DFT results

With r2SCAN meta-GGA, we obtain for NbTa2PSe10 in Pmm2 an electronic DOS in a window of about ±0.4 eV centered on the Fermi energy of 0.432 states/eV per atom.
Calculations on α-Ta with DFT (PBEsol) yield a bulk modulus B of 209 GPa. In experiments on it, the bulk modulus is 200 GPa (bcc).
With SCAN, we obtain for ordered Mg0.25Zn0.75O in Pm (+1.5% shear strain between [100] and [001]) a theoretical bandgap of 1.66 eV. In experiments on Mg0.25Zn0.75O (alloy, wurtzite, P63mc), the band gap is 3.8 eV (film, 300 K, optical absorption).
With DFT (PBEsol), we obtain for Zn2CdMg3O6 in Cm (+1.2% biaxial strain in the (001) plane) an elastic strain energy of 1.636 meV/atom and an average in-plane stress (tensile positive) of 1.875 GPa.
Calculations on Pt3Cd7 in Im-3m with DFT (PBEsol) yield a ΔHf of -0.15 eV atom⁻¹.
With PBE+D3(BJ), we obtain for HfZrSSe3 in P3m1 (+1.5% biaxial strain in the (0001) plane, other dimensions held) an elastic strain energy of 4.592 meV/atom and an average in-plane stress (tensile positive) of 2.080 GPa.
Calculations on ZnCoOS in P3m1 (-1.2% biaxial strain in the (0001) plane) with DFT (PBEsol) yield an electronic DOS in a window of about ±0.2 eV centered on the Fermi energy of 0.625 states/eV per atom, a Fermi velocity averaged over the Fermi surface of 1.583 10⁵ m/s, a DOS spin polarization near EF of -79.40 %, a max. atomic spin moment ms of 2.393 μB, an elastic strain energy of 2.084 meV/atom and an average in-plane stress (tensile positive) of -1.881 GPa.
With DFT (PBE), we obtain for In3O4Br in P4/mmm (on the lattice of In3O4Cl) (remark: doubtful) an electronic DOS in a window of about ±0.2 eV centered on the Fermi energy of 0.043 states/eV per atom.